DFT results

Calculations on L12 PdCu₃ (space group Pm3̄m) (biaxially strained by +1.6% in the (001) plane) with MEAM (force field) yield a volume of 12.1 Å3/atom. Measurements on unstrained PdCu3 (Pm-3m) find a volume of 12.56 Å³/atom (diffraction).
With SevenNet-l3i5 (machine-learned potential), we obtain for MgZnSe2 (space group P3m1) (remark: without LO-TO splitting) an ω_max(Γ) of 276 cm⁻¹.
With GGA-PBEsol, we obtain for tetragonal InAl₂P₂Sb (space group I4̄m2) an enthalpy of formation of -0.25 eV atom⁻¹.
Calculations on rock-salt caesium chloride with GGA-PBEsol yield a compression modulus of 15 GPa. In experiments on CsCl (CsCl type, Pm-3m), the bulk modulus is 18.2 GPa.
Calculations on ScIn2AlN4 (space group Cmmm) with GGA-PBEsol (remark: doubtful) yield a one-third of the trace of the high-frequency dielectric tensor of 8.683 and an orientationally averaged refractive index in the long-wavelength limit of 2.947.
Calculations on tetragonal ordered Ga₀.₅Al₀.₅Sb (space group P4̄m2) with PET-OMAD-S+D3(BJ) (machine-learned potential) yield a volume of 27.9 Å3/atom.
Calculations on cubic boron monoarsenide (space group F4̄3m) (biaxially strained by +1.2% in the (001) plane) with PBE+D3 yield a directional harmonic mean hole mass ⟨1/mh*⟩⁻¹ of 0.223 m0, an energy relative to the unstrained structure of 3.612 meV/atom and an average in-plane stress (tensile positive) of 3.481 GPa.
With PET-MAD-S 1.6 (machine-learned potential), we obtain for rhombohedral MoTiN₂ (space group R3m) a volume of 11.8 Å3/atom.
Calculations on orthorhombic ordered Mg₀.₂₅Zn₀.₇₅F₂ (space group Immm) with GGA-PBEsol yield a shear sound speed (polycrystalline) of 2.937 km s⁻¹ and a θD from the mean sound velocity of 435.4 K.
Calculations on C (space group Fd-3m) (-1% biaxial strain in the (001) plane) with HSE06@PBE yield a calculated band-gap energy of 5.15 eV. Experimentally, unstrained C (diamond, Fd-3m) has a band gap of 5.47 eV.
With PBE+SOC, we obtain for AuCu3-type YPt₃ (remark: doubtful) a Fermi velocity averaged over the Fermi surface of 3.832 10⁵ m/s.
With GGA-PBEsol, we obtain for Ni3In2S2 (space group R-3m) a unit cell dimension a of 5.319 Å, a lattice constant c of 13.39 Å, a mass density of 7.133 g/cm3 and a mean nearest-neighbour distance of 2.300 Å. In experiments on it, a = 5.365, c = 13.541 Å (powder XRD).
With GGA-PBEsol, we obtain for hexagonal ruthenium monosilicide (RuSi) (space group P6₃/mmc) a DOS near EF (about ±0.2 eV) of 0.539 states/eV per atom and an energy relative to the CsCl-type phase of 288.9 meV/atom.
With r²SCAN, we obtain for PtCoNiAl3 (space group P4mm) a lowest optical phonon frequency at Γ (imaginary shown as negative) of 83.78 cm⁻¹.
With HSE06@PBE, we obtain for α-magnesium dihydride a calculated minimum direct energy gap of 5.803 eV.
With GGA-PBEsol, we obtain for wurtzite zinc monosulfide (space group P6₃mc) (+2.4% [0001] uniaxial strain) an average transverse strain of -0.567 %.
Calculations on tetragonal Ti₂CN (space group P4/mmm) with GFN1-xTB (tight binding) yield an enthalpy of mixing ΔH_mix from the Fm3̄m end members TiC and TiN of -57.85 meV/atom.
Calculations on cubic potassium metatantalate (pressure: 15 GPa) with GGA-PBE yield an electron effective mass of 0.39 m0. In the lab, KTaO3 (Pm-3m) shows an electron mass of 0.5 m_e (density-of-states, degenerate n-type, Schottky barrier tunnelling).
Calculations on rhombohedral ordered In₀.₅Al₀.₅N (space group R3̄m) with GGA-PBEsol yield a unit cell dimension a of 3.074 Å, a lattice constant c of 15.25 Å, a mass density of 6.778 g/cm3, a mean nearest-neighbour distance of 2.139 Å, a shortest N nearest-neighbour distance of 2.091 Å and a longest N–neighbour distance in the first coordination sphere of 2.283 Å.
With GW (G0W0 from PBE), we obtain for tetragonal bismuth oxyselenide (Bi₂O₂Se) (space group I4/mmm) (biaxially strained by +1.5% in the (001) plane) a calculated band-gap energy of 0.88 eV.
With r²SCAN, we obtain for WIr2Al (space group P4/mmm) a compression modulus of 300 GPa.
With r²SCAN, we obtain for B11 TiAg (space group P4/nmm) (biaxially strained by -1.5% in the (001) plane) a ρ0λ along c of 17.23 10⁻¹⁶ Ω m² and an average in-plane stress (tensile positive) of -2.425 GPa.
With r²SCAN+D3(BJ), we obtain for cubic Ca₄S₃O (space group Pm3̄m) (remark: doubtful: it includes the strain energy of another functional's geometry) an enthalpy of formation of -2.54 eV atom⁻¹.
Calculations on monoclinic sodium cuprate(III) (NaCuO₂) (space group C2/m) with GGA-PBEsol yield a unit cell dimension a of 6.460 Å, a b lattice parameter of 2.739 Å, a lattice constant c of 6.084 Å, a mass density of 4.265 g/cm3, a mean nearest-neighbour distance of 1.966 Å and a lattice parameter β (conventional cell) of 121.0 degrees. In experiments on NaCuO2 (C2/m), a = 6.351, b = 2.747, c = 6.103 Å (powder, time-of-flight neutron diffraction, on the paper's own axes).
With r²SCAN+rVV10, we obtain for tetragonal indium metal (In) (space group I4/mmm) (pressure: 4 GPa) a volume of 24.0 Å3/atom. Measurements on In (I4/mmm) at ambient pressure find a volume of 26.02 Å³/atom (diffraction).
With vdW-DF-cx, we obtain for tetragonal ordered Ge₀.₇₅Si₀.₂₅ (space group P4̄m2) (biaxially strained by +1.5% in the (001) plane) a volume of 23.0 Å3/atom.
Calculations on AlB2-type titanium diboride (space group P6/mmm) with GGA-PBEsol yield a compression modulus of 266 GPa. Experimentally, it has a bulk modulus of 260 GPa (powder, high-pressure X-ray diffraction).
With r²SCAN, we obtain for B1 zirconium(III) nitride (biaxially strained by -2.25% in the (001) plane) a basal-plane ρλ of 6.360 10⁻¹⁶ Ω m², a ρ0λ along c of 6.775 10⁻¹⁶ Ω m², an energy relative to the unstrained structure of 26.25 meV/atom and an average in-plane stress (tensile positive) of -16.26 GPa.
Calculations on cubic caesium auride (CsAu) (space group Pm3̄m) (biaxially strained by +0.8% in the (110) plane) with HSE06@PBE yield a calculated band-gap energy of 1.00 eV. Experimentally, unstrained CsAu (Pm-3m) has an optical gap of 2.5 eV (strong excitonic absorption threshold, weaker absorption at lower energies, optical absorption).
With PBEsol+SOC, we obtain for NaCl-type barium monosulfide (pressure: 1.5 GPa) a calculated band-gap energy of 1.93 eV. In the lab, BaS (rock salt, Fm-3m) at ambient pressure shows a band gap of 3.78 eV (indirect).
Calculations on titanium(III) nitride (TiN) with GGA-PBEsol yield a unit cell dimension a of 4.204 Å, a mass density of 5.532 g/cm3 and a mean nearest-neighbour distance of 2.102 Å. When it is measured, a = 4.24 Å (cubic, 298 K) and the density is 5.44 g/cm³ (cubic, theoretical density).
With CHGNet 0.3.0 (machine-learned potential), we obtain for B2 LuAu (space group Pm-3m) (-1.5% biaxial strain in the (001) plane) a lowest optical phonon frequency at Γ (imaginary shown as negative) of 54.27 cm⁻¹.